Simulation summary

When Ba1 Fe2 Lu1 O5 [P4/mmm] is calculated with r²SCAN (remark: doubtful), the mean atomic volume is 12.6 Å³ per atom. We ran r²SCAN on c-titanium(IV) sulfide (-2.4% uniaxial strain along [001]) and found that its mean atomic volume is 19.5 Å³ per atom. Experimentally, unstrained TiS2 (C2/m) has a volume of 39.12 Å³/atom (diffraction).